Sc2TeSe3 (P-4m2) | hybrid DFT (HSE06) | near-Fermi-level density of states (DOS, window half-width ≈ 0.2 eV) 0.181 states/eV per atom
triclinic Au3Cu3In2Pd3Sn (P-1) | PET-MAD-S 1.6 (machine-learned potential) | incompressibility 120 GPa
trigonal CdIr2Sn2 (P-3m1), (0001) biaxial strain, ε∥ = +3%, ε⊥ = 0 | DFT (r2SCAN) | average distance from each atom to its closest neighbor 2.718 angstrom | d_min(Ir–first shell) 2.681 angstrom | longest Ir bond length in the first coordination shell 2.862 angstrom
PbSe2 (I4/mcm), +0.75% biaxial strain in the (001) plane | DFT (r2SCAN) | lattice parameter a 6.525 angstrom | cell length c 7.753 angstrom | density 7.348 g/cm^3 | average distance from each atom to its closest neighbor 2.657 angstrom | d_min(Pb–first shell) 3.213 angstrom | longest Pb bond length in the first coordination shell 3.213 angstrom; vs expt.: unstrained PbSe2 (I4/mcm): a = 6.427, c = 7.703 Å (powder X-ray diffraction)
tetragonal AsNi5Si (P4/mmm), uniaxially strained by -0.5% along [001] | hybrid DFT (HSE06) (remark: without LO-TO splitting) | highest optical phonon frequency at Γ 326 1/cm
Mo3Ni (Pm-3n), on the lattice of Ta3Ni | HISS | theoretical energy band gap 0.00 eV
monoclinic CaSnSr2Te4 (P2/m) | DFT (PBEsol) | harmonic mean of the directional hole effective masses 0.812 mₑ | GH 22.63 GPa | E_VRH 56.94 GPa | VRH Poisson's ratio 0.258 | longitudinal wave velocity of the polycrystalline aggregate 3.658 km s⁻¹ | transverse elastic wave velocity in the polycrystal 2.089 km s⁻¹
monoclinic AuBi3Co (P21/m) | DFT (PBEsol) | lowest zone-center optical phonon frequency (negative if imaginary) 32.71 1/cm
NbMoS3Se (P3m1), -0.75% uniaxial strain along [11-20] | r²SCAN+D3(BJ) | near-Fermi-level density of states (DOS, window half-width ≈ 0.2 eV) 0.475 states/eV per atom | E_strain 0.572 meV per atom | longitudinal stress in uniaxial tension (+) or compression (−) -1.347 GPa
monoclinic IrSi (P21/c) | PET-OMAD-S (machine-learned potential) | volume 13.6 Å³/atom; vs expt.: IrSi (Pnma): volume 13.99 Å³/atom (diffraction)
rhombohedral As2Ga4InP3 (R3m) | DFT (PBEsol) (remark: without LO-TO splitting) | highest optical phonon frequency at Γ 373 1/cm
tetragonal BCuRh2Sc (P4/mmm) | DFT (r2SCAN) | volume 13.4 Å³/atom
tetragonal CoFe3Ni2 (P4/mmm) | rVV10 | total magnetic moment per atom 1.66 μB/atom
rhombohedral HgSe2Te2Zn3 (R3m), uniaxially strained by -1% along [1-100] | DFT (PBEsol) | volume 26.5 Å³/atom
orthorhombic AgSe3SrY (Cmcm) | DFT (PBEsol) (remark: without LO-TO splitting) | highest optical phonon frequency at Γ 193 1/cm
CoW (Pm-3m) | DFT (r2SCAN) (remark: not the ground state) | total magnetic moment per atom 1.18 μB/atom